First-principles data

Task: estimate the PBEsol result for CoPdTi<sub>2</sub>Si<sub>4</sub> [Pm].
Answer: ΔE<sub>f</sub> -0.54 eV per atom

Task: estimate the vdW-DF2 result for TaTiSi4 [F222] (at 2.5 GPa).
Answer: N(E) within ~0.2 eV of E<sub>F</sub> 0.283 states/eV per atom

Task: estimate the LDA result for Li<sub>6</sub>O<sub>2</sub>ClBr [P4/mmm] ((001)-plane biaxial strain: +2%, cell clamped out of plane) (remark: without LO-TO splitting).
Answer: highest-frequency Γ mode without LO–TO splitting 593 cm-1

Q: What does TPSS give for SrFe2ZrO6 [P4/mmm]?
A: The net magnetic moment μ is 0.22 μB per atom.

Q: What does AM05 give for Pt<sub>2</sub>Ru [P-3m1]?
A: The N(E) within ~0.2 eV of E<sub>F</sub> is 1.336 states/eV per atom and the mean carrier speed at the Fermi energy is 4.056 10⁵ m/s.

Task: estimate the PBE result for AlGa<sub>2</sub>ScN<sub>4</sub> [P-42m].
Answer: average volume per atom 12.2 Å^3/atom

Q: What does r2SCAN give for TiGe [R-3m]?
A: The N(E) within ~0.2 eV of E<sub>F</sub> is 0.837 states/eV per atom.

Q: What does PBE+D3(BJ) give for BaGeAs<sub>2</sub> [P3m1]?
A: The ΔE<sub>f</sub> is -0.07 eV per atom.

Task: estimate the PBE result for TiSiC<sub>2</sub> [P3m1].
Answer: G<sub>H</sub> 77.38 GPa, E<sub>Hill</sub> 203.2 GPa, c<sub>11</sub> 329.5 GPa, c<sub>12</sub> 110.5 GPa and c<sub>13</sub> 105.2 GPa

Task: estimate the PBEsol result for a 2D form of NbOTe (lattice fixed to that of NbOSe).
Answer: N(E) within ~0.2 eV of E<sub>F</sub> 1.122 states/eV per atom

Task: estimate the PET-MAD-S 1.6 (machine-learned potential) result for ZrHfSi<sub>2</sub>O<sub>8</sub> [I-4] (+1% strain applied along the [001] axis).
Answer: average volume per atom 9.8 Å^3/atom

Q: What does PBE give for TaVSe5 [C2/m]?
A: The N(E) within ~0.4 eV of E<sub>F</sub> is 0.516 states/eV per atom.

Task: estimate the Stillinger-Weber (force field) result for Zn2HgSTe2 [P3m1].
Answer: G<sub>H</sub> 22.57 GPa, E<sub>Hill</sub> 60.91 GPa, c<sub>11</sub> 103.6 GPa, c<sub>12</sub> 56.41 GPa, c<sub>13</sub> 47.65 GPa and c<sub>33</sub> 98.28 GPa

Task: estimate the PBEsol result for wurtzite LiF.
Answer: average volume per atom 10.0 Å^3/atom
Experimentally, LiF (Fm-3m) has a volume of 8.17 Å³/atom (diffraction).

Task: estimate the PBE result for fcc Al.
Answer: isotropic aggregate V<sub>S</sub> 3.614 km s⁻¹ and elastic-constant Debye temperature T<sub>D</sub> 474.7 K
Measurements on it find a transverse speed of sound of 3.08 km/s (polycrystal, 293 K) and a Debye temperature of 385 K (calorimetric, fit at T near theta/2).

Task: estimate the r2SCAN result for KAlRu2O6 [Imm2] (+1% biaxial strain in the (001) plane) (remark: doubtful: the average over energy may be far from the value at the Fermi level itself, and can even change the other way).
Answer: N(E) within ~0.2 eV of E<sub>F</sub> 0.583 states/eV per atom